Simulation summary

Calculations on YGaO3 (Pm-3m) with r2SCAN yield a V/N of 11 Å³ per atom. With LDA, we obtain for YSc2SnC (P4/mmm) an average DOS within approximately ±0.2 eV of the Fermi level of 0.502 states/eV per atom. With r2SCAN, we obtain for dimolybdenum phosphide (Mo2P) (I4/mcm) an average DOS within approximately ±0.2 eV of the Fermi level of 0.730 states/eV per atom. Calculations on Sc4PtAg2Ga (R-3m) with r2SCAN+rVV10 yield a calculated bandgap energy of 0.0 eV. With PBEsol, we obtain for AgAu2Pb (Cmc21) (-1.5% biaxial strain in the (100) plane) a length of lattice vector a of 3.441 Å, a length of lattice vector b of 10.74 Å, a cell length c of 8.718 Å, a theoretical density of 14.62 g/cc, an average nearest-neighbor distance of 2.818 Å and a shortest Ag–neighbor distance in the first coordination shell of 2.792 Å. As measured, C17H15NO4 (P1) at ambient pressure has a volume of 10.02 Å³/atom (293 K, diffraction). With BEEF-vdW, we obtain for C17H15NO4 (P1) (at 4.5 GPa) a V/N of 8 Å³ per atom. Calculations on CrIr3 (P63/mmc) (+1.5% uniaxial strain along [0001]) with r2SCAN yield a net spin moment of 0.2 μB/atom. With rev-vdW-DF2, we obtain for HfSi2C3 (P3m1) a V/N of 12 Å³ per atom. Calculations on C31H19N3 (Cc) (-0.5% biaxial strain in the (001) plane) with SCC-DFTB+LJ (tight binding) yield a calculated smallest direct gap of 2.769 eV. Calculations on C3H5NS2 (P-1) (at 6 GPa) with rVV10 yield an electron band mass of 1.98 mₑ. Calculations on urea phase IV (CH4N2O) (at 2 GPa) with LDA (remark: without LO-TO splitting) yield a highest phonon wavenumber at q = 0 (without LO–TO splitting) of 3370 cm-1. Calculations on ordered Nb0.5Ta0.5Co5 (P312) (at 1.5 GPa) with PBEsol yield a net spin moment of 0.8 μB/atom. With HSE06+D3(BJ), we obtain for Mo3NbSe8 (P-6m2) (remark: doubtful: it includes the strain energy of another functional's geometry) a formation energy per atom of -0.8 eV/atom. Calculations on YRu2P2 (P4/nmm) with PBEsol yield a V/N of 16 Å³ per atom. With PBEsol, we obtain for Ce2FeGe4 (Amm2) (+2% uniaxial strain along [100]) a maximum first-shell bond length around iron of 2.343 Å and an average transverse strain of -0.451 %. With PBEsol, we obtain for MgZn4S3Te2 (R3m) a formation energy per atom of -0.6 eV/atom.